{"formula": "InGeTe3", "sg": "R-3", "case": "temperature: 300", "xc": "Boltzmann equation in the hybrid HSE06+D3", "remark": "relaxed again to a c axis 8% shorter than its try's", "orientationally averaged κph at room temperature from the BTE with HSE06 force constants [W m⁻¹ K⁻¹]": 1.55, "κL along the lowest-κL direction (HSE06, 300 K) [W m⁻¹ K⁻¹]": 0.81, "HSE06 Boltzmann-transport lattice thermal conductivity anisotropy (highest/lowest direction) at room temperature": 2.39, "average phonon linewidth-to-frequency ratio at room temperature from the Boltzmann transport equation with HSE06 [%]": 2.97, "off-diagonal share of the lattice thermal conductivity at room temperature in an HSE06 BTE calculation [%]": 7.40, "experiment": "thermal conductivity = 0.78 W/(m K) (polycrystal, 295 K, laser flash with Dulong-Petit heat capacity)"}
{"formula": "ScZrN", "sg": "P-6m2", "xc": "isotropic Eliashberg theory in r2SCAN", "superconducting critical temperature Tc from the isotropic Eliashberg equations [K]": 0.0}
{"formula": "ordered In0.25Ga0.75N", "sg": "Pmn21", "case": "(010)-oriented surface", "xc": "r²SCAN", "ionization energy [eV]": 5.42}
{"formula": "Bi5Se5S2", "sg": "C2/m", "case": "(101)-oriented surface", "xc": "r2SCAN+rVV10", "work function Φ [eV]": 4.35}
{"formula": "Ce2Ni3ZnSi4", "sg": "P-4m2", "xc": "r²SCAN", "net spin moment [Bohr magnetons per atom]": 0.00}
{"formula": "Ca2BiF", "sg": "P21/c", "xc": "r2SCAN, harmonic", "frequency of the lowest-lying optic mode at the Brillouin-zone centre (r²SCAN, imaginary taken as negative) [cm⁻¹]": 38, "r2SCAN frequency of the highest-lying Γ phonon before the LO-TO correction [cm⁻¹]": 362, "min. cell-doubling phonon freq. (r2SCAN, imaginary as negative) [cm⁻¹]": 27, "largest-magnitude imaginary frequency in the r2SCAN phonon spectrum (shown as negative, 0 if none) [cm⁻¹]": 0, "highest lattice vibrational frequency from the r2SCAN meta-GGA [cm⁻¹]": 370, "average phonon frequency (r2SCAN) [cm⁻¹]": 168}
{"formula": "Sm3Co6Sn5", "sg": "Immm", "xc": "r2SCAN, with independent particles", "extinction coefficient k of the film at 193 nm": 2.34, "n_film(193 nm)": 1.57}
{"formula": "KSrP", "sg": "Pnma", "xc": "r²SCAN", "crystallographic density Dx [g cm⁻³]": 2.73, "formation energy with respect to competing phases [meV per atom]": -57, "cohesive energy of the solid [eV per atom]": 2.93}
{"formula": "CuTh4Se3", "sg": "I4/mmm", "xc": "r2SCAN+rVV10", "remark": "without scattering by electrons; metallic, and in good metals electrons carry most of the heat; the lattice part leaves out scattering by electrons, so may be too high", "lattice thermal conductivity along the a axis at room temperature from the Boltzmann transport equation with r2SCAN [W m⁻¹ K⁻¹]": 26.86, "κL along b at room temperature (r2SCAN, phonon BTE) [W m⁻¹ K⁻¹]": 26.86, "c-axis phonon thermal conductivity κph at room temperature (Boltzmann transport equation, r²SCAN meta-GGA) [W m⁻¹ K⁻¹]": 14.65, "mean κ_lat at room temperature with no phonon–isotope scattering (r2SCAN phonon BTE) [W m⁻¹ K⁻¹]": 22.97, "κL along the highest-κ direction at room temperature (r2SCAN, BTE) [W m⁻¹ K⁻¹]": 26.86}
{"formula": "Sc10Ge3Sb3", "sg": "P-62m", "xc": "r²SCAN", "net spin moment [Bohr magnetons per atom]": 0.00}
{"formula": "SrTl7", "sg": "Fm-3m", "xc": "r²SCAN", "crystallographic density Dx [g cm⁻³]": 10.44, "formation energy with respect to competing phases [meV per atom]": 29, "cohesive energy of the solid [eV per atom]": 2.19, "electronic density of states at the Fermi level N(EF) [per eV per atom]": 0.57}
{"formula": "CaLaCu4", "sg": "Immm", "xc": "r²SCAN", "E_f [eV per atom]": -0.14}
{"formula": "Pt3AuBi8", "sg": "R-3", "xc": "r2SCAN, harmonic", "highest lattice vibrational frequency from the r2SCAN meta-GGA [cm⁻¹]": 141, "min. cell-doubling phonon freq. (r2SCAN, imaginary as negative) [cm⁻¹]": 30, "ratio of the frequencies just above and just below the lowest phonon gap in r2SCAN (1 for a gapless spectrum)": 1, "1D u_rms(Pt) at 0 K (r2SCAN) [angstrom]": 0.03211, "r²SCAN average force constant of platinum [N/m]": 131, "1D u_rms(Pt) at 298 K (r2SCAN) [angstrom]": 0.085}
{"formula": "MgTi(BO3)2", "sg": "R-3", "xc": "r²SCAN", "net spin moment [Bohr magnetons per atom]": 0.00}
{"formula": "Ca3Al2O6", "sg": "R3", "xc": "PBE0", "cell volume per atom [Å³ per atom]": 13.8, "experiment": "Ca3Al2O6 (Pm-3m): volume = 13.43 Å³/atom (diffraction)"}
{"formula": "Ni7Ge", "sg": "Fm-3m", "xc": "GGA-PBEsol", "shear modulus [GPa]": 90, "E [GPa]": 238}
{"formula": "Nd3Co13B2", "sg": "P6/mmm", "xc": "r²SCAN", "E_f [eV per atom]": -0.08}
{"formula": "Sr2CuGa3", "sg": "P6/mmm", "xc": "r²SCAN", "shear modulus [GPa]": 22.3, "E [GPa]": 58}
{"formula": "K2AuBi", "sg": "Cmcm", "xc": "rev-vdW-DF2", "E_f [eV per atom]": -0.45}
{"formula": "Ag2ZrTeO6", "sg": "R-3", "case": "(01-15)-oriented surface", "xc": "r²SCAN", "surface energy [J/m²]": 1.13}
{"formula": "Mg2ZnO3", "sg": "P-3m1", "xc": "r²SCAN", "crystallographic density Dx [g cm⁻³]": 4.75, "formation energy with respect to competing phases [meV per atom]": 34, "cohesive energy of the solid [eV per atom]": 4.73}
{"formula": "Ti6Zn5In", "sg": "Immm", "xc": "r²SCAN", "remark": "the magnetic order is undecided", "largest atom-resolved magnetic moment [μ_B]": 0.81, "μ_0M_s [T]": 0.36, "Fermi-level spin polarization magnitude [%]": 9, "magnetic energy difference ΔE = E_other − EFM (lowest-energy other order) [meV per magnetic atom]": 1}
{"formula": "Ba2HgS3", "sg": "Pnma", "xc": "r2SCAN+rVV10", "E_f [eV per atom]": -1.76}
{"formula": "ScZr4N4", "sg": "C2/m", "xc": "r²SCAN", "net spin moment [Bohr magnetons per atom]": 0.00}
{"formula": "Cu2Zn", "sg": "P-3m1", "xc": "rev-vdW-DF2", "E_f [eV per atom]": -0.03}
{"formula": "Li2HfO3", "sg": "C2/c", "xc": "r²SCAN", "crystallographic density Dx [g cm⁻³]": 6.70, "formation energy with respect to competing phases [meV per atom]": -23, "cohesive energy of the solid [eV per atom]": 6.01, "experiment": "Li2HfO3 (Cc): density = 6.54 g/cm³ (directly measured, not X-ray density)"}
{"formula": "alpha-BiTaO4", "xc": "r2SCAN with independent particles and HSE06's gap, at long wavelengths", "long-wavelength birefringence in the independent-particle approximation": 0.032, "long-wavelength refractive index (IPA)": 2.23}
{"formula": "Ag2CdGeSe4", "sg": "I-4", "case": "temperature: 600, bands: hse06, carriers: electrons, doping: 19", "xc": "AMSET without the carriers' screening of phonons (r2SCAN's bands fitted to HSE06's, with spin-orbit coupling)", "electron mobility at 600 K (AMSET) [cm² V⁻¹ s⁻¹]": 226, "second-best-axis μn at 600 K computed with AMSET [cm² V⁻¹ s⁻¹]": 219, "Fröhlich scattering fraction for electrons in the impurity-free crystal at 600 K [%]": 93, "1/τ_POP (electrons, pure crystal, 600 K) [per ps]": 53.6, "μe (n = 10¹⁹ cm⁻³, 600 K, AMSET) [cm² V⁻¹ s⁻¹]": 160, "n-type electrical conductivity from AMSET at a carrier density of 10¹⁹ cm⁻³ and T = 600 K [S/cm]": 257}
{"formula": "AgCuInGaTe4", "sg": "I-4", "xc": "Boltzmann equation in r2SCAN+rVV10", "fractional contribution of intermode tunnelling to κph at room temperature from the phonon Boltzmann equation in r2SCAN [%]": 2.39, "max-to-min anisotropy ratio of the phonon thermal conductivity at room temperature from r²SCAN BTE calculations": 1.08, "lattice thermal conductivity along the least conductive direction at room temperature (BTE, r2SCAN) [W m⁻¹ K⁻¹]": 3.34, "average frequency-normalised phonon broadening at room temperature from r2SCAN including dispersion interactions [%]": 2.0, "directionally averaged lattice thermal conductivity κL at room temperature from the r2SCAN phonon BTE [W m⁻¹ K⁻¹]": 3.51}
{"formula": "LiLa3Se4", "sg": "Pm-3m", "xc": "GGA-PBEsol", "E_f [eV per atom]": -1.88}
{"formula": "Lu2ZrO5", "sg": "Cmcm", "xc": "r²SCAN", "shear modulus [GPa]": 57, "E [GPa]": 154}
{"formula": "Zn3InAlSe6", "sg": "R3", "xc": "r2SCAN+rVV10", "E_f [eV per atom]": -0.83}